* ZrSi2C3 (Imm2): r2SCAN (remark: without LO-TO splitting) highest phonon wavenumber at q = 0 (without LO–TO splitting) 798 cm-1
* PdNiAgIn<sub>2</sub> (P3m1, #156): MACE-MPA-0 (machine-learned potential) atomic volume 18.8 Å3/atom
* Ca2MgS3 (P-3m1): PBE0-1/3 calculated band gap 4.87 eV
* WNbC2 (Amm2), on the lattice of WMoC2: r2SCAN total EPC strength λ 0.677, electronic mean free path at T = 300 K 3.708 nm
* AlSiS (R-3m, #166), at 2 GPa: optB88-vdW atomic volume 21.2 Å3/atom
* YAgHfS<sub>4</sub> (Imma, #74): PBEsol average electron effective mass 0.27 m_e
* VPd<sub>2</sub>Cu (P4/mmm, #123): LDA+SOC density of states N(E) averaged over approximately E<sub>F</sub> ± 0.2 eV 0.840 states/eV per atom, average Fermi velocity 3.569 10⁵ m/s
* CuNbO<sub>3</sub> (C2/m, #12), +2% biaxial strain in the (001) plane: HSE06 maximum distance from Nb to its first-shell neighbors 2.189 Å, perpendicular strain ε<sub>⊥</sub> along the (001) normal -0.757 %
* HfRh<sub>2</sub>Zn (Pmmm, #47), on the lattice of TaRh2Zn: r2SCAN mean nearest-neighbour distance 2.664 Å, mean distance d<sub>avg</sub> of the 12 nearest atoms from the Hf site 2.788 Å
* BeCdSSe (Pmm2, #25): PBEsol bulk modulus B 70 GPa
* TiAlCo<sub>2</sub> (P4/mmm, #123): MVS net magnetic moment μ 0.25 μB/atom; vs experimental value: TiAlCo2 (L2_1 Heusler, Fm-3m): saturation moment per atom = 0.185 μB
* TiWVC<sub>3</sub> (P3m1, #156), +1% biaxial strain in the (10-10) plane: PET-OMAD-S (machine-learned potential) (remark: without LO-TO splitting) highest phonon wavenumber at q = 0 (without LO–TO splitting) 683 cm-1
* TiMo (Cmm2, #35): MS2 density of states N(E) averaged over approximately E<sub>F</sub> ± 0.2 eV 1.291 states/eV per atom
* Zn4TaNbN6 (Cm): r2SCAN+D3(BJ)-ATM enthalpy of formation -0.67 eV/atom
* MgSnO<sub>3</sub> (P2<sub>1</sub>/m, #11), -3% biaxial strain in the (001) plane: SOGGA11-X calculated smallest valence-to-conduction band gap at the same k-point 5.222 eV
* ordered Mg<sub>0.5</sub>Cd<sub>0.5</sub>Se (P-4m2, #115), +0.75% biaxial strain in the (100) plane: r2SCAN+D4 calculated smallest valence-to-conduction band gap at the same k-point 1.863 eV
* CuGaSTe (I2<sub>1</sub>2<sub>1</sub>2<sub>1</sub>, #24): PBEsol enthalpy of formation -0.37 eV/atom
* Rb2CdZnSb2 (P-6m2): LAK enthalpy of formation -0.51 eV/atom
* Pb2Fe2OS2F2 (I4/mmm), -2% biaxial strain in the (001) plane: PET-OMat-S (machine-learned potential) E<sub>strained</sub> − E<sub>unstrained</sub> 7.704 meV atom⁻¹, avg. in-plane stress (+ = tension) -3.631 GPa
* Cd<sub>2</sub>Hg<sub>2</sub>ZnTe<sub>5</sub> (Cm, #8): vdW-DF2 atomic volume 38.5 Å3/atom
* In<sub>4</sub>N<sub>2</sub>PAs (Pm, #6): r2SCAN (remark: without LO-TO splitting) highest phonon wavenumber at q = 0 (without LO–TO splitting) 499 cm-1
* Ba2TlTaO6 (Fm-3m): LC-ωPBE calculated smallest valence-to-conduction band gap at the same k-point 9.840 eV
* V<sub>2</sub>MoTe<sub>6</sub> (C2/m, #12), -0.75% uniaxial strain along [010]: HSE06+D3(BJ) E<sub>strained</sub> − E<sub>unstrained</sub> 0.575 meV atom⁻¹, uniaxial stress σ (positive in tension) -1.017 GPa
* Ga4NAs2Sb (I-42m): MACE-MPA-0 (machine-learned potential) enthalpy of formation -0.19 eV/atom
* K4SeTe (P4/mmm): r2SCAN enthalpy of formation -1.25 eV/atom
* Pd<sub>3</sub>Ni<sub>3</sub>CuAu<sub>2</sub>In<sub>3</sub> (P-1, #2): mBEEF (remark: doubtful: it includes the strain energy of another functional's geometry) enthalpy of formation -0.26 eV/atom
* wurtzite ZnO (P63mc), +2.4% biaxial strain in the (10-10) plane: rigid-ion Morse (force field) (remark: without LO-TO splitting) highest phonon wavenumber at q = 0 (without LO–TO splitting) 641 cm-1; vs experimental value: ZnO (P63mc): highest zone-centre phonon = 552 cm⁻¹ (the silent B1 mode, at 10 K, by inelastic neutron scattering, on a single crystal)
* ordered Cd<sub>0.25</sub>Zn<sub>0.75</sub>S (P-4m2, #115): HSE12+SOC calculated band gap 3.16 eV; vs experimental value: Cd0.25Zn0.75S (alloy, P63mc): band gap = 3.2 eV (film, optical absorption)
* Sn<sub>2</sub>C<sub>3</sub>Si<sub>3</sub> (Cmm2, #35): r2SCAN minimum optical phonon frequency ω<sub>min</sub> at the Γ point (imaginary modes negative) -146.6 cm-1
* L12 Pd<sub>3</sub>Sn (Pm-3m, #221): PBEsol bulk modulus B 179 GPa
* ZnIn<sub>2</sub>SeS<sub>3</sub> (Cm, #8): LDA m<sub>h</sub>* (harmonic average over directions) 0.308 m_e
* CaLaTi<sub>4</sub>Ir<sub>6</sub> (I4/mmm, #139): vdW-DF density of states N(E) averaged over approximately E<sub>F</sub> ± 0.4 eV 0.599 states/eV per atom